Simulation summary

| formula | symmetry | system | theory | remark | mean atomic volume [Å3/atom] | experiment |
|---|---|---|---|---|---|---|
| trigonal WMoN2 | P-3m1 | under biaxial strain of +0.5% in the (0001) plane | MACE-MPA-0 (machine-learned potential) | - | 10.0 | - |
| orthorhombic MoMnO4 | Cmmm | - | RPBE | doubtful | 11.2 | MoMnO4 (C2/m): volume = 14.23 Å³/atom (diffraction) |
| tetragonal Pb2CuH6 | I4/mmm | - | DFT (LDA) | - | 10.2 | - |
| Li2Pd3SSe8 | R-3m | - | DFT-PBE | - | 21.9 | - |
| FeV2O3F6 | C2 | - | PBE+U | - | 13.3 | - |
| orthorhombic Au2AgSn | Amm2 | +4.5% [001] uniaxial strain | MACE-MPA-0 (machine-learned potential) | - | 19.7 | - |
| 1T''-NbTe2 | - | external pressure of 3 GPa | PBE+D3(BJ) | - | 23.8 | NbTe2 (C2/m) at ambient pressure: volume = 26.20 Å³/atom (diffraction) |
| rhombohedral CdHgSTe | R3m | external pressure of 1.5 GPa | PBEsol+D3 | - | 27.5 | - |
| Pb3ZrTi2O9 | Pmm2 | - | DFT (LDA) | - | 12.9 | - |
| tetragonal LaYCu2Sb4 | P4mm | under biaxial strain of +1.2% in the (110) plane | SevenNet-l3i5 (machine-learned potential) | - | 24.4 | - |
| monoclinic InGa3Al3P7 | Cm | - | DFT-PBEsol | - | 20.9 | - |
| rhombohedral Mg3Zn2O5 | R-3m | - | rigid-ion Morse (force field) | - | 9.3 | - |